First-principles data

Formula; Symmetry; Functional; Bandgap calculated with the PBE0 hybrid functional [eV]; measured
monoclinic Cu2GeS3; -; PBE0; 1.88; band gap 1.59 eV (exciton photoluminescence)
O6 Ti1 Zr2; P42/mnm; PBE0; 4.96; -